RbScCr2O8 [C2/m] by DFT-r2SCAN → net moment 0.0 μB/atom
KTlI2 [R-3m, No. 166] by DFT-HSE06 → net moment 0.0 μB/atom
NaCrP2S6 [Fdd2, No. 43] by DFT-r2SCAN → net moment 0.3 μB/atom
Na2InGaTe4 [I-4, No. 82] by DFT-r2SCAN → shear modulus 6.9 GPa, Young's modulus 18.9 GPa
cubic caesium perchlorate [F-43m, No. 216] by DFT-r2SCAN → density 3.13 g/cm³, energy above competing phases 32 meV/atom, cohesive energy 2.96 eV/atom; vs experiment: CsClO4 (Pnma): density 3.33 g/cm³ (277 K)
AsS3 [C2, No. 5] by DFT-HSE06 → calculated least direct gap 3.12 eV
MnNiAs [Pnma] by DFT-PBE → volume 13 Å³/atom
NaBi(BO3)2 [R-3] by DD-r²SCANH with spin-orbit coupling → calculated band gap 4.4 eV
CsPbF3 [R3c] by DFT-PBE → volume 23 Å³/atom; vs experiment: volume 21.84 Å³/atom (diffraction)
UNpTi [P-6m2, No. 187] by DFT-r2SCAN → energy of formation 0.0 eV/atom
monoclinic titanium(II) oxide by r²SCAN+U → largest atomic moment 0.74 μB, magnetisation 0.00 T
HoScS3 [R32, No. 155] by PBE0 (remark: 4f levels left out) → band gap by PBE0 3.55 eV
LiBF4 [I41/amd] by G0W0@r²SCAN → least direct gap by G0W0 from r2SCAN 14.82 eV, excess of the least direct gap over the band gap by G0W0 from r2SCAN 0.00 eV
CdMnGa4S8 [P-4, No. 81] by r²SCAN+rVV10 → density 3.80 g/cm³, energy above competing phases 1 meV/atom, cohesive energy 3.84 eV/atom
Li2Fe3O5 [C2/m, No. 12] by r²SCAN+U → density 4.63 g/cm³, energy above competing phases 26 meV/atom
TiMoAl6 [P4/mmm, No. 123] by DFT-r2SCAN → volume 15 Å³/atom
chalcopyrite Ga2AsP [I-42d], start: r²SCAN by GW (G0W0@r²SCAN) → calculated band gap 2.1 eV; vs experiment: Ga2AsP (alloy, F-43m): band gap 2.0 eV (300 K)
ThMgCo4 [F-43m, No. 216] by DFT-r2SCAN → energy of formation 0.0 eV/atom
Gd3Ag2Al7 [R-3m, No. 166] by DFT-r2SCAN → energy of formation -0.5 eV/atom
Cr4PtCuAu2 [P4/mmm, No. 123] by DFT-PBE → calculated band gap 0.0 eV
U2RuSb4 [P-4m2, No. 115] by r²SCAN+rVV10 → energy of formation -0.4 eV/atom
K2MnP [P4/nmm, No. 129] by DFT-PBE → calculated band gap 0.0 eV
GdScB4 [P6/mmm, No. 191] by DFT-r2SCAN → bulk modulus 174 GPa
Na2BeGe3 [Pmma, No. 51] by r²SCAN+rVV10 → calculated band gap 0.0 eV